MgAu2SiS4 (I-42m) was studied in r2SCAN, where its formation energy equals -0.59 eV per atom.

Within vdW-DF-cx, VSiC2 (#160) is found to have a formation energy of 0.08 eV per atom.

Within HSE12s, Pt2Mg3 (P-3m1) is found to have a single-crystal elastic constant C33 of 163.2 GPa, a single-crystal elastic constant C44 of 35.06 GPa, a Poisson's ratio from the Hill-averaged bulk and shear moduli of 0.322, a longitudinal sound velocity vl (polycrystalline) of 4.083 km/s, an isotropic aggregate VS of 2.091 km/s and an elastic Debye temperature θD of 264.1 K.

Within MGGAC, AuInS2 (#84) is found to have a theoretical Eg^dir of 3.866 eV.

Within HSE12, HfNiAgAl (#216) is found to have a bulk modulus B of 129 GPa.

Within MACE-MPA-0 (machine-learned potential), MnNiSi (P63/mmc) (at 6 GPa) is found to have a V/N of 11.0 Å³ per atom.

Nb8Co (#69) (under an applied pressure of 4 GPa) was studied in PBEsol, where its DOS near EF (about ±0.2 eV) equals 0.947 states/eV per atom and its maximum site-projected spin moment equals 0.112 μ_B.

Experimentally, unstrained Fe (Im-3m) has a volume of 11.78 Å³/atom (diffraction). hcp Fe (#194) (ε_[1-100] = +1%, uniaxial) was studied in EAM (force field), where its V/N equals 12.4 Å³ per atom.